First-principles data

ScGaAl2N4 (Cm), -4.5% uniaxial strain along [010], other dimensions held
functional: r²SCAN
theoretical band gap: 3.56 eV

FeSi-type cobalt monosilicide, -0.5% biaxial strain parallel to (001)
functional: PBEsol0
theoretical band gap: 0.81 eV

ordered In₀.₆Al₀.₄P (R3m, No. 160), under biaxial strain of +2.4% in the (0001) plane, other dimensions fixed
functional: DFT-LDA
theoretical band gap: 0.90 eV
observed: In0.6Al0.4P (alloy, P63mc): band gap = 2.23 eV (nanostructure, 300 K, photoluminescence)

ordered InP₀.₈₇₅As₀.₁₂₅ (Fmm2, No. 42)
functional: DFT-LDA
theoretical band gap: 0.33 eV

PbCdTe₂ (I4/mcm, No. 140)
functional: revPBE
theoretical band gap: 0.25 eV

Zr₂NbN₃ (Immm, No. 71), +1.2% biaxial strain parallel to (001)
functional: GGA-PBE
theoretical band gap: 0.00 eV

ordered Hf₀.₂₅Zr₀.₇₅N (P4/mmm, No. 123)
functional: r2SCAN+rVV10
theoretical band gap: 0.00 eV

SrCd₂As₂ (P3̄m1, No. 164)
functional: GW (G0W0@PBE)
theoretical band gap: 0.73 eV

ordered Hf₀.₅Zr₀.₅O₂ (P2₁, No. 4), +2.4% biaxial strain parallel to (001)
functional: SCAN
theoretical band gap: 4.33 eV

Ga2SeTe2 (R3m)
functional: DFT-LDA
theoretical band gap: 0.00 eV
observed: Ga2SeTe2 (defect zincblende, vacancies without long-range order, F-43m): band gap = 1.27 eV (optical transmission and reflectance)

SrFe₂Bi₂ (I4/mmm, No. 139)
functional: GGA-PBEsol
theoretical band gap: 0.00 eV

LuGaPAs (Pmm2)
functional: HSE
theoretical band gap: 0.93 eV

t-hafnium oxide
functional: GGA-PBEsol
theoretical band gap: 4.64 eV
observed: HfO2 (P21/c): band gap = 5.9 eV

Co7Ge4 (P-6m2), +1% biaxial strain in the (0001) plane
functional: DFT-LDA
theoretical band gap: 0.00 eV

AuIn (P4/mmm, No. 123), optimized from a Cmmm geometry
functional: GGA-PBE
theoretical band gap: 0.00 eV
observed: AuIn (phase not stated): band gap = 0 eV (a metal, no gap)

WMoS₂Se₂ (P6̄m2, No. 187), -1% biaxial strain parallel to (0001)
functional: GW (G0W0@PBE)
theoretical band gap: 1.26 eV
observed: WMoS2Se2 (alloy, P63/mmc): optical gap = 1.74 eV (nanostructure, UV-Vis absorbance)

In₆Sb₅N (P31m, No. 157)
functional: r²SCAN
theoretical band gap: 0.00 eV

hexagonal boron nitride
functional: mBJ
theoretical band gap: 5.32 eV
observed: band gap = 6.4 eV (hexagonal, approximate)

SnC₂O₆ (C222, No. 21), P = 2.5 GPa
functional: HSE06@PBE
theoretical band gap: 3.67 eV

SnMoS₄ (Cm, No. 8), under uniaxial strain of +0.8% in the [010] direction
functional: DFT-LDA
theoretical band gap: 0.00 eV

cadmium gallium selenide (I4̄, No. 82), same cell size and shape as CdGa₂S₄
functional: HSE06@PBE
theoretical band gap: 2.45 eV
observed: unstrained CdGa2Se4 (defect chalcopyrite, I-4): band gap = 2.43 eV (298 K)

HfZr2O6 (Immm), at 4 GPa
functional: r²SCAN
theoretical band gap: 4.03 eV

Pb₄SnS₂Te₃ (C2/m, No. 12)
functional: HSE
theoretical band gap: 0.38 eV

Ruddlesden-Popper Ba2ZrO4 (I4/mmm)
functional: RPBE
theoretical band gap: 3.08 eV